Computed values

[rev-vdW-DF2] B2 HfRu (Pm-3m): lattice constant a = 3.224 Å [measured: a = 3.225 Å (diffraction)]
[revTPSS] rutile O₂Ti: lattice constant a = 4.618 Å, lattice constant c = 2.960 Å [measured: a = 4.59, c = 2.96 Å (powder, X-ray diffraction)]
[B3LYP] Cu3Mg(OH)6Cl2 (P-3m1): lattice constant a = 6.339 Å, lattice constant c = 5.912 Å [measured: a = 6.273, c = 5.747 Å (293 K, diffraction)]
[SCAN] orthorhombic SiS2 (Ibam): lattice constant a = 5.689 Å, lattice constant b = 9.752 Å, lattice constant c = 5.537 Å [measured: a = 5.564 Å (structure determination, on the paper's own axes)]
[rev-vdW-DF2] hexagonal LaOs₂ (P6₃/mmc): lattice constant a = 5.351 Å, lattice constant c = 9.231 Å [measured: a = 5.419, c = 9.083 Å (MgZn2 type (C14))]
[PBE0] orthorhombic Ag₁₁KO₁₆V₄ (Pbca): lattice constant a = 10.452 Å, lattice constant b = 17.167 Å, lattice constant c = 10.743 Å
[B3LYP] CrB-type NiPr: lattice constant a = 3.851 Å, lattice constant b = 10.922 Å, lattice constant c = 4.438 Å [measured: a = 3.831, b = 10.543, c = 4.369 Å (diffraction, on the paper's own axes)]
[BEEF-vdW] AgBiP2S6 (P-1) (remark: it relaxed far from the starting structure): lattice constant a = 6.575 Å, lattice constant b = 7.581 Å, lattice constant c = 9.986 Å, cell angle α = 95.08 degrees, cell angle β = 90.12 degrees, cell angle γ = 96.27 degrees [measured: a = 6.383, b = 7.144, c = 9.537 Å (single crystal, 298 K, single-crystal X-ray diffraction, on the paper's own axes)]